First-principles data

At the PBE+D3 level, Hg₂SeTe [R3m, #160] (at 3 GPa) (remark: without LO-TO splitting) shows a maximum zone-center phonon frequency (no LO-TO splitting) of 178 cm^-1.
At the PBEsol level, P₂TaNbO₈ [Pm, #6] shows a CBM effective mass of 1.76 m0.
According to Stillinger-Weber (force field), Hg₇S₅Se₂ [R3m, #160] has a lowest optical-branch frequency at the BZ center (negative for an imaginary mode) of 21.53 cm^-1.
According to MACE-MPA-0 (machine-learned potential), SnZnO₃ [C2/m, #12] has a bulk modulus of 121 GPa.
At the WC level, Hf₄CN₃ [Pmmm, #47] shows a D(E) averaged from about 0.2 eV below to about 0.2 eV above EF of 0.286 states/eV per atom.
At the LDA level, rock-salt CrN (remark: not the ground state) shows a net spin moment of 0.65 Bohr magnetons per atom.
At the r2SCAN level, NbBa₂InO₆ [P4/mmm, #123] (at 4.5 GPa) shows a mean atomic volume of 14.1 A^3/atom.
At the SevenNet-0 (machine-learned potential) level, Co₉MoTaTi [P4mm, #99] shows a mean atomic volume of 11.8 A^3/atom.
At the PBEsol level, ZrHf₂GeS₈ [R3m, #160] shows a crystallographic density Dx of 5.845 g/cm³, a mean nearest-neighbor separation of 2.547 Å, a lattice parameter along the a axis of 4.655 Å, a lattice constant c of 35.30 Å and a mean first-shell distance ⟨R⟩ for the S site of 2.843 Å.
At the PET-OMat-S (machine-learned potential) level, Zn₂SeTe [Pmmm, #47] shows an isotropic shear modulus μ (Hill approximation) of 29.99 GPa, an isotropic Young's modulus in the Voigt–Reuss–Hill (VRH) scheme of 77.93 GPa, a highest Γ-point phonon frequency of the simulation cell of 168.0 cm^-1, an isotropic Poisson ratio (VRH) of 0.299, a polycrystalline longitudinal sound velocity of 4.045 km s⁻¹ and a polycrystalline transverse sound velocity of 2.164 km s⁻¹.
According to PET-OMat-S+D3(BJ) (machine-learned potential), WSeTe [P-6m2] has an E_f of -0.29 eV/atom.
Experimentally, NbN (Fm-3m) has a bulk modulus of 348 GPa. At the vdW-DF-cx level, rock-salt NbN shows a bulk modulus of 322 GPa.
According to PBE+D3(BJ), Ga₄Se₃S [P3m1, #156] has a CBM effective mass of 0.14 m0.
At the PBE+D3(BJ) level, BiYTe₃ [R3m, #160] shows a calculated smallest direct gap of 0.925 eV.
At the PBEsol level, TaTi₃Si₄ [Pmmm, #47] (-1.2% uniaxial strain along [001]) shows a lattice parameter along the a axis of 3.576 Å, a lattice parameter b of 4.334 Å, a lattice constant c of 7.464 Å, a crystallographic density Dx of 6.270 g/cm³, a mean nearest-neighbor separation of 2.576 Å and a minimum first-shell distance around Ta of 2.612 Å.
According to HSE06, Ru₂LaCaO₆ [Fm-3m, #225] has a calculated VBM–CBM gap of 0.00 eV.